Simulation summary

1. Bi₂OS₂ [P4/nmm, No. 129], freestanding sheet, 2 monolayers: LDA hole effective mass (harmonic mean over directions) 0.098 m₀
2. T2-Al₂MgC₂ (101̄1) surface [P3̄m1, No. 164], 7.9 Å thick: GGA-PBE surface energy 1.45 J/m^2
3. GaIn₃O₆ [R3, No. 146]: HSE06@PBE computed max. energy gap near E_F 2.599 eV, computed energy of the lowest unoccupied state relative to the highest occupied state 2.599 eV
4. wurtzite CdSe [P63mc], (10-10) surface, 3.7 Å film: WC surface energy 0.33 J/m^2
5. Ti₂HfGeO₈ [Pmmm, No. 47]: GGA-PBEsol a-axis length 2.999 Å, b 6.540 Å, c 6.546 Å
6. NiCo₃SiGe [Pm, No. 6], palladium replacing cobalt (next to 5 Co, 2 Ge, 3 Ni and 3 Si), 16.7% Pd-doped: GGA-PBE density of states N(E) averaged over approximately E_F ± 0.4 eV 0.787 states/eV per atom, spin polarization near E_F -30.59 %, net spin magnetic moment per cell 2.826 Bohr magnetons, largest atomic spin magnetic moment 0.770 Bohr magnetons
7. 4H-SnS2 [P63mc]: PBE0@PBE computed electronic band gap 2.62 eV [measured: band gap 2.22 eV (4-layer polytype, optical absorption)]
8. Hg₃MgTe₄ [P4̄3m, No. 215]: RPBE computed electronic band gap 0.25 eV
9. AlScYN₃ [C2/c, No. 15]: r²SCAN E_f -1.64 eV/atom
10. Sn₇GaGe₈ [P4̄m2, No. 115], long dopant–dopant distance: PW91 (remark: doubtful) density of states N(E) averaged over approximately E_F ± 0.4 eV 0.190 states/eV per atom
11. NbTa₃O₁₀ [Cm, No. 8]: GGA-PBE (remark: doubtful: it includes the strain energy of another functional's geometry) E_f -2.76 eV/atom
12. SnZr₂GeO₈ [I4̄2m, No. 121]: MACE-MPA-0 (machine-learned potential) bulk modulus K 205 GPa
13. TiIrSi2 [Pmn21]: r²SCAN density of states N(E) averaged over approximately E_F ± 0.2 eV 0.477 states/eV per atom
14. LiCuBr2 [P-4m2], sheet, 4 layers: PBE+D3(BJ)+SOC electron affinity 3.47 eV
15. zinc-blende BP [F-43m], (110) surface, 14.4 Å film: PBE+D3(BJ) ionization energy 5.48 eV
16. kieserite-type MgH₂SeO₅, neutral magnesium-on-selenium antisite defect, supercell of 36 atoms: GGA-PBE average nearest-neighbor outward relaxation at the defect site 0.278 Å, maximum host-atom displacement Δr_max 0.330 Å
17. Ga₄NP₃ [P4̄m2, No. 115], neutral phosphorus vacancy (site 1 of 2), supercell of 32 atoms: GGA-PBE computed max. energy gap near E_F 0.271 eV, computed energy of the lowest unoccupied state relative to the highest occupied state 0.000 eV
18. Zn₂Cd₄Te₃S₃ [C2, No. 5]: Stillinger-Weber (force field) shear sound speed (polycrystalline) 2.303 km/s, Θ_D (elastic) 253.7 K
19. chromium(II) selenide [P6₃/mmc, No. 194]: GGA-PBEsol (remark: not the ground state) total magnetic moment per atom 1.63 μB per atom
20. Al₂GaLi₃O₆ [C2/m, No. 12], neutral lithium vacancy (site 1 of 2), supercell of 36 atoms: GGA-PBEsol average nearest-neighbor outward relaxation at the defect site 0.051 Å, maximum host-atom displacement Δr_max 0.067 Å
21. NiCoSi₄ [Pmmn, No. 59], neutral silicon-on-cobalt antisite defect, supercell of 24 atoms: LDA density of states N(E) averaged over approximately E_F ± 0.4 eV 0.310 states/eV per atom
22. Y₄Mg₂Ge₃Sb [Amm2, No. 38]: PET-MAD-S 1.6 (machine-learned potential) bulk modulus K 65 GPa
23. Al₂ScInO₆ (010) surface [P2₁/c, No. 14], 5.1 Å thick: LDA computed minimum vertical band gap 2.079 eV
24. MoWO₆ [P2₁/m, No. 11], nitrogen replacing oxygen (site 2 of 6), 8.33% N-doped: rev-vdW-DF2 a-axis length 3.850 Å, b 3.740 Å, c 14.26 Å, mean separation between the doped site and its nearest neighbour (NN) 1.733 Å, ΔV/V (per-atom volumes) 0.709 %